Simulation summary

Within PET-MAD-S 1.6+D3(BJ) (machine-learned potential), CaF2 in P4/mmm is found to have a ΔHf of -4.06 eV/atom. In experiments on CaF2 (Fm-3m), the formation enthalpy is -1215 kJ/mol (298.15 K).

MnPtSi in #216 was studied in GGA-PBEsol, where its total magnetic moment per atom equals 1.01 Bohr magnetons per atom. Experimentally, MnPtSi (Pnma) has a saturation moment per atom of 0.9667 μB (powder, in a saturating field, 1.8 K, SQUID magnetometry).

Within PET-MAD-S 1.6 (machine-learned potential), GaAgTe2 in #160 (remark: doubtful: it includes the strain energy of another functional's geometry) is found to have a ΔHf of 0.02 eV/atom. Experiment gives GaAgTe2 (I-42d) a formation enthalpy of -0.3099 eV/atom (298 K, EMF).

Ga2InP3 in #44 ((001) biaxial strain, ε∥ = +2%, ε⊥ = 0) was studied in HSE06@PBE, where its theoretical band gap equals 1.80 eV.

Within GFN1-xTB (tight binding), zinc-blende GeC (under biaxial strain of -2.25% in the (110) plane) is found to have a mh* (harmonic average over directions) of 0.479 m_e, a strain energy of 14.55 meV per atom and a half-trace of the in-plane stress tensor (compression negative) of -8.580 GPa.

Within PET-MAD-S 1.6 (machine-learned potential), SnAl3Pd4 in #146 is found to have a V/N of 15.4 Å³ per atom.

NiAs-type MoN (under biaxial strain of +1% in the (0001) plane) was studied in GGA-PBE, where its density of electronic states g(E) within roughly 0.2 eV on either side of the Fermi level equals 0.489 states/eV per atom, its avg. Fermi velocity vF equals 6.747 10⁵ m/s, its strain energy equals 3.776 meV per atom and its half-trace of the in-plane stress tensor (compression negative) equals 6.277 GPa.

Within GGA-PBE, TiO2 in #227 (under 1.5 GPa pressure) is found to have a static relative permittivity of 7.1. In experiments on TiO2 (rutile, P42/mnm) at ambient pressure, the static permittivity is 85 (microwave substrate).

AuCr2 in #139 was studied in GGA-PBEsol (remark: doubtful), where its density of electronic states g(E) within roughly 0.2 eV on either side of the Fermi level equals 1.181 states/eV per atom and its avg. Fermi velocity vF equals 2.595 10⁵ m/s.

Within PBE+D3, BiCdO2Cl in #11 (+0.5% strain applied along the [001] axis) is found to have a me* of 0.67 m_e.

Within PET-OMat-S (machine-learned potential), Mo2Cr2CN3 in P3m1 is found to have a Hill-averaged shear modulus GH of 205.6 GPa, a polycrystalline Young's modulus (Hill) of 506.0 GPa, a second-order elastic constant C11 of 528.8 GPa, a second-order elastic constant C12 of 159.9 GPa, a second-order elastic constant C13 of 185.1 GPa and a second-order elastic constant C33 of 737.0 GPa.

Within PBE+D3(BJ), TaScS2Te2 in #156 is found to have a V/N of 23.5 Å³ per atom.

ScTaO4 in P2/c (on the lattice of InTaO4) was studied in GGA-PBE (remark: doubtful), where its me* equals 2.03 m_e.

Within rSCAN, Be3Na2S4 in #187 ((0001) biaxial strain, ε∥ = +2.4%, ε⊥ = 0) (remark: doubtful) is found to have a mh* (harmonic average over directions) of 0.797 m_e.

Within GGA-PBEsol, Ga4Al2N3P3 in P3m1 (+1% biaxial strain in the (0001) plane) is found to have an ε⊥ (normal to the (0001) plane) of -0.539 %.

Within r²SCAN, AgIn2Au3 in #12 (under 2 GPa pressure) is found to have a lattice parameter a of 9.379 Å, a unit-cell parameter b of 5.154 Å, a unit-cell parameter c of 5.664 Å, a calculated density of 13.39 g cm⁻³, an average nearest-neighbor distance ⟨dNN⟩ of 2.775 Å and a shortest Au nearest-neighbour distance of 2.751 Å.

Within GGA-PBEsol, 2H-WSe2 in P63/mmc (+1.5% shear strain between [1-100] and [0001]) (remark: doubtful) is found to have a me* of 0.44 m_e.

Within HSEsol, Mg2BaP2 in #164 (same cell size and shape as BaCd2P2) is found to have a theoretical band gap of 1.76 eV.

Within GGA-PBE, GeGa2Te4 in #119 is found to have a V/N of 28.0 Å³ per atom.

Within GGA-PBE, a sheet of WO2 is found to have a me* of 0.37 m_e.

ZrTi5 in P-6m2 (+3% uniaxial strain along [11-20], other dimensions held) was studied in EAM (force field), where its strain energy equals 6.849 meV per atom and its stress along the uniaxial loading direction (positive for tension) equals 3.739 GPa.

Within PBE+D3(BJ), ScB2N3 in #187 is found to have a theoretical band gap of 0.00 eV.

PbSiP2 in P3m1 (at 4 GPa) was studied in r²SCAN+rVV10, where its V/N equals 23.6 Å³ per atom.

Within GGA-PBE, ordered BaHf0.5Zr0.5O3 in #123 (+0.75% strain applied along the [001] axis) is found to have a strain energy of 0.674 meV per atom and a stress along the uniaxial loading direction (positive for tension) of 1.890 GPa.